Simulation summary

compound	symmetry	system	method	remark	result	observed
ZrMoN2	#164	-	PBE	-	enthalpy of formation -0.90 eV per atom	-
cubic lithium bismuthide	#225	-	PBEsol	-	orientationally averaged effective hole mass (harmonic average) 0.216 m_0; polycrystalline shear modulus in the Voigt-Reuss-Hill approximation 23.17 GPa; E_VRH 55.19 GPa; elastic constant C11 41.44 GPa; elastic constant C12 23.93 GPa	-
TiSTe	-	2D sheet, keeping the HfSTe lattice	r2SCAN+D3(BJ)-ATM	doubtful	conduction band minimum below the vacuum level 4.87 eV	-
Au2AgSn	P-6m2	-	PET-OMAD-S (machine-learned potential)	-	wavenumber of the lowest-lying optical phonon at the Brillouin zone centre (negative if imaginary) 78.37 cm⁻¹	-
ordered GeS0.5Se0.5	#31	-1.6% isotropic strain within the (010) plane	rev-vdW-DF2	-	theoretical smallest direct gap 0.876 eV	unstrained GeS0.5Se0.5 (alloy, Pnma): smallest direct gap = 1.38 eV (polarised absorption and photoreflectance)
fcc silver	-	+3% uniaxial deformation along [110]	r2SCAN	-	mean atomic volume 17.4 A^3/atom	unstrained Ag (Fm-3m): volume = 16.87 Å³/atom (diffraction)
MnCoNi	#156	-3% isotropic strain within the (0001) plane	PBEsol	-	ε_⊥ (normal to the (0001) plane) 1.383 %	-
Hf8O13	R-3	+1.6% biaxial strain in the (10-10) plane	PET-MAD-S 1.6+D3(BJ) (machine-learned potential)	-	E_strained − E_unstrained 4.889 meV per atom; average of the two in-plane principal stresses (tension taken as positive) 3.464 GPa	-
yttrium oxyiodide	#129	-	PBE	doubtful: it includes the strain energy of another functional's geometry	enthalpy of formation -2.79 eV per atom	-
NiAuCo2In2	P3m1	-	PBEsol	-	density of states within about 0.2 eV of the Fermi energy 0.862 states/eV per atom; spin polarization near E_F -42.61 %; maximum local spin moment 0.893 μ_B	-
β-germanium nitride	#176	+2.4% uniaxial deformation along [1-100]	MACE-MPA-0+D3(BJ) (machine-learned potential)	-	mean atomic volume 12.6 A^3/atom	-
ordered SnGe0.5Si1.5N4	#6	-2.4% uniaxial deformation along [001]	SevenNet-0 (machine-learned potential)	-	E_strained − E_unstrained 2.869 meV per atom; longitudinal stress in uniaxial tension (+) or compression (−) -2.738 GPa	-
Cl	Fmmm	at 2 GPa	PBE+D3(BJ)	-	volumetric mass density 2.659 g/cm3; ⟨d_NN⟩ 2.571 Å; Cl-site bond length averaged over the 5 nearest neighbours 2.758 Å	Cl2 (orthorhombic, Cmce) at ambient pressure: density = 2030 kg/m³
Ga5AlN6	#146	-	GFN1-xTB (tight binding)	-	wavenumber of the lowest-lying optical phonon at the Brillouin zone centre (negative if imaginary) 99.22 cm⁻¹	-
Rh6B2Sn5	#189	+1.6% axial strain along [11-20] at fixed cross-section	PBE	-	density of states within about 0.4 eV of the Fermi energy 0.312 states/eV per atom	-
beta-copper(II) selenide	-	-1.6% isotropic strain within the (001) plane	PBEsol	-	density of states within about 0.4 eV of the Fermi energy 0.322 states/eV per atom; E_strained − E_unstrained 7.483 meV per atom	-
Sr2CaTi2O7	I4mm	-	PBE+U	-	theoretical smallest direct gap 2.555 eV	-
Rb2AgMnF6	#225	-	r2SCAN	-	net magnetization 0.40 μB per atom	-
zinc silicon nitride	#156	-	LDA	without LO-TO splitting	highest optical phonon frequency at Γ 1018 cm⁻¹	-
cubic calcium fluoride	-	+1% isotropic strain within the (111) plane	LDA	-	cell parameter a 5.345 Å; volumetric mass density 3.398 g/cm3; ⟨d_NN⟩ 2.294 Å; smallest first-neighbour distance of calcium 2.294 Å; maximum distance from Ca to its first-shell neighbors 2.321 Å; ε_⊥ (normal to the (111) plane) -0.957 %	unstrained CaF2 (Fm-3m): a = 5.463 Å, density = 3.179 g/cm³ (single crystal, 298 K)
zinc-blende HfC	F-43m	-	PET-OMat-S (machine-learned potential)	-	polycrystalline shear modulus in the Voigt-Reuss-Hill approximation 47.72 GPa; E_VRH 129.7 GPa; elastic constant C11 193.8 GPa; elastic constant C12 133.2 GPa; elastic constant C44 64.72 GPa; ν (Hill average) 0.359	HfC (Fm-3m): shear modulus = 193 GPa (polycrystal, 298 K, C/Hf 0.967, adjusted to zero porosity), Young's modulus = 460 GPa; HfC (cubic, Fm-3m): Poisson's ratio = 0.18
MgCdZn2O4	R3m	-1.5% biaxial strain in the (0001) plane	SevenNet-0 (machine-learned potential)	-	mean atomic volume 13.2 A^3/atom	-
ZrSi5C6	#156	-	GFN1-xTB (tight binding)	-	mean atomic volume 12.2 A^3/atom	-
SnSi3C4	P-43m	-1.2% uniaxial strain along [111]	LDA	-	static relative permittivity 11.4	-